Computed values

Within r2SCAN+rVV10, CsZr2Br9 in P2/c is found to have an E_f of -1.71 eV atom⁻¹. CrIr₃ intermetallic in P6₃/mmc was studied in r²SCAN, where its average volume per atom equals 13.7 Å^3/atom. BaAu2Ge2 in I4/mmm was studied in r²SCAN, where its density equals 9.83 g/cc, its energy relative to competing phases equals 14 meV atom⁻¹, its E_coh equals 3.85 eV atom⁻¹ and its total DOS at the Fermi energy equals 0.35 per eV per atom. A neutral Ni vacancy in L12 NiPt₃ was studied in r²SCAN, where its total magnetic moment difference (cell with one vacancy minus perfect cell) equals 1.52 Bohr magnetons. Ca₂Pd₂In intermetallic in C2/c was studied in r²SCAN, where its E_f equals -0.77 eV atom⁻¹. A neutral In vacancy in AgInSnS₄ (silver indium tin sulfide) in Imma was studied in r²SCAN, where its total magnetic moment difference (cell with one vacancy minus perfect cell) equals 0.00 Bohr magnetons. Within r2SCAN+U, GdCrO4 in I41/amd is found to have a net spin moment of 1.33 Bohr magnetons per atom. In experiments on it, the saturation moment per atom is 1.312 μB (powder, 4 K, SQUID magnetometry at 9 T). Within r2SCAN+rVV10, ZrAuIn intermetallic in P6̄2m is found to have a bulk modulus of 135 GPa. The (100) surface plane of Y₃NiRh intermetallic in P2₁/m was studied in RPBE (remark: on the second side of (100), with the saddle 0.47 eV below the gas), where its dissociative adsorption barrier of gas-phase H₂O (RPBE) equals 0.00 eV. The (310) surface plane of Hf₄ZrC₄ (hafnium zirconium carbide) in I4/m was studied in r²SCAN, where its electron work function equals 3.45 eV. Within r2SCAN+U, NiNb₂O₆ (nickel niobium oxide) in P1̄ is found to have a density of 5.06 g/cc and an energy relative to competing phases of 79 meV atom⁻¹. Within a learned potential, on slabs that it relaxed and DFT didn't, Cu2GaBSe4 in I-4 is found to have an area-weighted surface energy of the Wulff shape (MLIP-relaxed slabs, no DFT relaxation) of 0.56 J/m2, an area fraction of the dominant facet family in the Wulff shape (MLIP-relaxed slabs, no DFT relaxation) of 43 %, a flatness of the Wulff construction from slabs optimized with a machine-learned interatomic potential and not with DFT of 1, a Wulff shape elongation (MLIP-relaxed slabs, no DFT relaxation) of 1.23 and a Wulff particle sphericity Ψ (surface slabs relaxed by a machine-learning force field, not DFT) of 0.924.